DFT results

| Compound | Space group | System | expt. | Method | Result |
|---|---|---|---|---|---|
| SbVSe4 | P-6m2 | ISPIN = 1 | - | PBE+D3(BJ) | theoretical bandgap 0.00 eV |
| Hf2SeTe3 | P3m1 | - | - | optB88-vdW | average volume per atom 30.3 A^3/atom |
| Tl2S | - | sheet | - | LDA | ionization potential 4.88 eV |
| Li5Cl4Br | Immm | pressurized to 5 GPa | - | PET-OMAD-S (machine-learned potential) | average volume per atom 15.1 A^3/atom |
| Heusler Zn2CuAu | Fm-3m | - | - | r2SCAN | formation enthalpy -0.15 eV per atom |
| HgSe (mercuric selenide) | P3221 | - | HgSe (F-43m): band gap = 0.0 eV (zero-gap material) | r2SCAN+rVV10 | theoretical bandgap 1.05 eV |
| wurtzite SiGe | P63mc | - | - | optB88-vdW | elastic-constant Debye temperature TD 448.9 K |
| Al2GaInN4 | P-42m | - | - | PBE | theoretical bandgap 1.77 eV |
| KLiTe2 | P63/mmc | at 1.5 GPa | - | PBEsol | lowest ω_opt(Γ) (< 0 if imaginary) -38.05 cm-1 |
| ZnMg6S7 | R-3m | (0001) biaxial strain, ε = -1.5% | - | PBE | unit cell dimension a 3.632 Å; c-axis length 63.67 Å; density 2.984 g cm⁻³; average nearest-neighbor distance 2.583 Å; minimum first-shell coordination distance d_min of S 2.552 Å; longest S bond length in the first coordination shell 2.602 Å |
| ThTi2O6 | C2/c | +0.5% uniaxial strain along [010] | unstrained ThTi2O6 (C2/c): volume = 12.11 Å³/atom (diffraction) | r2SCAN | average volume per atom 12.2 A^3/atom |
| Ga2NSb | P3m1 | - | - | RPBE | theoretical bandgap 0.00 eV |